DFT results

At the SG4 level, Y$_4$GeBi$_2$Te (space group P2/m) shows a density of electronic states g(E) within roughly 0.4 eV on either side of the Fermi level of 0.240 states/eV per atom.
According to optB88-vdW, La3Pt2 (space group R-3) has a density of electronic states g(E) within roughly 0.4 eV on either side of the Fermi level of 0.936 states/eV per atom.
According to r2SCAN meta-GGA, the (110) surface plane of intermetallic Mg$_3$La$_4$Co$_2$ (space group P2/m) (film thickness 9.9 Å) has a density of electronic states g(E) within roughly 0.2 eV on either side of the Fermi level of 0.869 states/eV per atom.
According to DFT (PBEsol), intermetallic TiWPt$_2$Al$_4$ (space group Pmm2) has a density of electronic states g(E) within roughly 0.4 eV on either side of the Fermi level of 0.555 states/eV per atom.
At the DD-RSH-CAM level, a Re atom occupying a Ga lattice site (Re$_{Ga}$) (site 2 of 2) in γ-gallium(II) selenide (space group R3m) (7.14% Re-doped) shows a calculated maximum gap around the Fermi energy of 1.710 eV and a calculated occupied-unoccupied gap of 1.710 eV. In the lab, undoped GaSe (R3m) shows a band gap of 2.0 eV.
At the rVV10 level, W2Mo3Se10 (space group Cm) shows an average volume per atom of 21.3 Å³/atom.
At the DFT (PBEsol) level, Al$_5$InN$_5$As (space group Cm) shows a m$_h$* (harmonic average over directions) of 0.442 mₑ and an In$_6$N$_5$As–Al$_6$N$_5$As mixing energy (P31m endmembers as reference) of 40.57 meV per atom.
At the MACE-MPA-0 (machine-learned potential) level, intermetallic La$_2$Ru$_2$Al (space group C2/c) shows a bulk modulus B of 84 GPa.
At the MS-PBEl level, the (100) surface of Co4Ni (space group C2/m) (7.1 Å film) shows a density of electronic states g(E) within roughly 0.2 eV on either side of the Fermi level of 0.833 states/eV per atom, a spin polarisation in the vicinity of the Fermi level of -63.36 % and a highest spin magnetic moment among all atomic sites of 1.902 Bohr magnetons.
According to DFT (PBEsol), Hf2TiC2 (space group C2/m) has a density of electronic states g(E) within roughly 0.2 eV on either side of the Fermi level of 0.374 states/eV per atom.
According to vdW-DF-cx, the (100) surface plane of intermetallic Ag$_2$In$_3$ (space group P4/mbm) (film thickness 7.5 Å) has an electron work function of 4.08 eV.
At the PET-OMat-S (machine-learned potential) level, Co3Pd (space group I4/mmm) shows a VRH shear modulus G of 77.68 GPa, a VRH-averaged elastic modulus E of 200.2 GPa, a c$_{11}$ of 213.8 GPa, a c$_{12}$ of 133.9 GPa, a c$_{13}$ of 123.6 GPa and a c$_{33}$ of 232.5 GPa.